Calculations on tetragonal Cu<sub>2</sub>GdNaF<sub>8</sub> [I422, No. 97] with r²SCAN+U yield a local magnetic moment on Gd of 6.87 Bohr magnetons, a local magnetic moment on Cu of -0.80 Bohr magnetons and a local magnetic moment on F of -0.05 Bohr magnetons.

Calculations on tetragonal Al<sub>4</sub>Ag<sub>3</sub>MgLa<sub>2</sub> [P-4m2, No. 115] with DFT-r2SCAN yield a n(Al 3p) per atom summed over filled states of 2.5 and a centre of gravity of the occupied Al 3p states with respect to the Fermi energy of -2.13 eV.

Calculations on triclinic SrGa<sub>2</sub>Se<sub>4</sub>O<sub>12</sub> [P-1, No. 2] with r²SCAN shifted to the HSE06 gap yield a refractive index in the long-wavelength limit of 1.86, an ε<sub>inf</sub> of 3.46, a refractive index at 589 nm of 1.89, a Δn (long-wavelength limit) of 0.121, a Δn at 589 nm of 0.130 and an Abbe value of 40.

Calculations on tetragonal GaIn<sub>2</sub>La [P4/mmm, No. 123] with DFT-r2SCAN yield an ε<sub>2</sub>^inter(3 eV) of 6.4 and an ε<sub>2</sub>^inter(5 eV) of 8.1.

With r²SCAN+U, we obtain for triclinic Fe<sub>22</sub>Ca<sub>2</sub>O<sub>33</sub> [P1, No. 1] a volume of 11.1 Å³/atom. In the lab, Fe22Ca2O33 (R32) shows a volume of 11.45 Å³/atom (diffraction).

Calculations on monoclinic TaNdO<sub>4</sub> [C2/c, No. 15] with DFT-r2SCAN yield a m*<sub>DOS</sub> (electrons) of 1.4 m_e, an effective conduction band density of states (300 K) of 4.2e+19 cm⁻³, an energy separation to the next conduction band of 0.28 eV, a valence-band hole effective mass of 2.2 m_e, a hole density-of-states effective mass of 2.7 m_e and a valence-band effective DOS at 300 K of 1.1e+20 cm⁻³.

Calculations on CsNa3(NO3)4 [R32] with DFT-r2SCAN yield a mean net atomic charge of Cs from Bader analysis of 0.92 e, a mean net atomic charge of Na from Bader analysis of 0.91 e, a mean net atomic charge of N from Bader analysis of 0.90 e and a mean net atomic charge of O from Bader analysis of -0.60 e.

Calculations on orthorhombic FeMnB [Cmcm, No. 63] with DFT-r2SCAN yield an unscreened Drude plasma frequency ħω_p of 4.09 eV, a lowest of the three principal unscreened plasma energies of 3.40 eV, a lowest plasmon energy of 23.79 eV, a localised surface plasmon Q factor (−ε<sub>1</sub>/ε<sub>2</sub>) for 633 nm light of 0.06, a fraction of incident sunlight absorbed by an opaque specimen of 41 % and a visible light transmission (VLT) through a 10 nm film of 21 %.

With DFT-r2SCAN, we obtain for Pt4Cu2Ga [P1] a n(Ga 4p) per atom summed over filled states of 2.3 and a centre of gravity of the occupied Ga 4p states with respect to the Fermi energy of -4.83 eV.

Calculations on monoclinic SrCsPSe<sub>4</sub> [P2<sub>1</sub>/m, No. 11] with r²SCAN + spin-orbit coupling yield a valence-band spin splitting of 0.00 meV, a valence-band linear Rashba/Dresselhaus spin-splitting coefficient of 0.00 eV Å, a spin splitting Δ<sub>CB</sub> of 0.00 meV and a conduction band spin splitting parameter α<sub>c</sub> of 0.00 eV Å.

Calculations on Y5Rh2Sn [I4/mcm] with DFT-r2SCAN yield an ε<sub>2</sub>^inter(3 eV) of 12 and an ε<sub>2</sub>^inter(5 eV) of 7.1.

Calculations on PuBr2Cl4 [C2/m] with r²SCAN+rVV10 yield a valence-band effective DOS at 300 K of 2.5e+20 cm⁻³, an energy separation to the next valence band of the same spin of 0.27 eV and an absolute VBM↑–VBM↓ separation of 0.03 eV.

Calculations on monoclinic PtPbH<sub>2</sub>F<sub>8</sub> [C2/m, No. 12] with r²SCAN+rVV10 yield a hole effective mass along the c axis of 0.67 m_e and a m<sub>h</sub>* along b of 2.4 m_e.

Calculations on orthorhombic Pd<sub>2</sub>SrSi<sub>2</sub> [Fddd, No. 70] with DFT-r2SCAN yield a ħω_p of 3.78 eV, an rms Fermi velocity ⟨v_F²⟩^(1/2) of 4.76 ×10⁵ m/s, an interconnect figure of merit ρλ of 17.3 ×10⁻¹⁶ Ω m², a minimum plasma energy ħω_p of 3.63 eV, a Drude plasma energy (maximum over directions) of 4.02 eV and a ρλ along the most favorable axis of 15.0 ×10⁻¹⁶ Ω m².

With DFT-r2SCAN, we obtain for orthorhombic AuMg<sub>2</sub>Sr [Cmcm, No. 63] a mean net atomic charge of Sr from Bader analysis of 1.29 e, a mean net atomic charge of Mg from Bader analysis of 0.94 e and a mean net atomic charge of Au from Bader analysis of -3.17 e.

With DFT-r2SCAN, we obtain for cubic Ag<sub>2</sub>Se [Fm-3m, No. 225] a formation energy from the elements of -0.09 eV per atom. Experiment gives Ag2Se (P212121) a formation enthalpy of -0.13 eV/atom (298 K).

Calculations on monoclinic Sr<sub>5</sub>Ba<sub>2</sub> [C2/m, No. 12] with DFT-r2SCAN yield a second-order elastic constant C<sub>11</sub> of 16.6 GPa, a second-order elastic constant C<sub>12</sub> of 9.4 GPa, a second-order elastic constant C<sub>13</sub> of 5.6 GPa, a second-order elastic constant C<sub>22</sub> of 12.8 GPa, a second-order elastic constant C<sub>23</sub> of 9.0 GPa and a second-order elastic constant C<sub>33</sub> of 16.3 GPa.

Calculations on cubic AgNa<sub>6</sub>Cl<sub>8</sub> [Fm-3m, No. 225] with DFT-r2SCAN yield an ε<sub>2</sub>^inter(3 eV) of 1.2 and an ε<sub>2</sub>^inter(5 eV) of 0.00.

With DFT-r2SCAN, we obtain for Zr2CrPd9 [P4/mmm] a mean net atomic charge of Zr from Bader analysis of 1.81 e, a mean net atomic charge of Cr from Bader analysis of 0.96 e and a mean net atomic charge of Pd from Bader analysis of -0.51 e.

With r²SCAN+U, we obtain for rhombohedral PbMoB<sub>2</sub>O<sub>6</sub> [R-3, No. 148] a m*<sub>DOS</sub> (electrons) of 3.0 m_e, an effective conduction band density of states (300 K) of 1.3e+20 cm⁻³, a gap to the next-higher conduction band in the same spin channel of 3.11 eV, an energy separation to the opposite-spin conduction band minimum of 1.19 eV, a valence-band hole effective mass of 1.8 m_e and a hole density-of-states effective mass of 4.3 m_e.

With DFT-r2SCAN, we obtain for monoclinic SnPd<sub>2</sub>Ba<sub>2</sub> [C2/c, No. 15] a n(Sn 5p) per atom summed over filled states of 3.4 and a centre of gravity of the occupied Sn 5p states with respect to the Fermi energy of -2.14 eV.

Calculations on rhombohedral Al<sub>4</sub>Zr<sub>3</sub>C<sub>6</sub> [R-3m, No. 166] with DFT-r2SCAN yield an orbital-resolved DOS at E<sub>F</sub> for Zr 4d (eV⁻¹ per Zr atom) of 0.12, an orbital-resolved DOS at E<sub>F</sub> for Al 3p (eV⁻¹ per Al atom) of 0.017 and an orbital-resolved DOS at E<sub>F</sub> for C 2p (eV⁻¹ per C atom) of 0.23.

Calculations on cascandite (CaScSi<sub>3</sub>O<sub>9</sub>H) with DFT-r2SCAN yield an electric field gradient V<sub>zz</sub> at Ca of 3.81 ×10²¹ V/m², a η<sub>Q</sub>(Ca) of 0.97, a magnitude of C<sub>Q</sub>(Ca) of 3.75 MHz, a highest zero-field quadrupole resonance frequency of the Ca nuclei of 0.723 MHz, an electric field gradient V<sub>zz</sub> at Sc of 1.78 ×10²¹ V/m² and a η<sub>Q</sub>(Sc) of 0.92.

Calculations on LuB4 [P4/mbm] with DFT-r2SCAN yield a lightness (L*) of 65, a colour parameter a* of 6, a b* (CIELAB color) of 3 and a chroma C* of 7.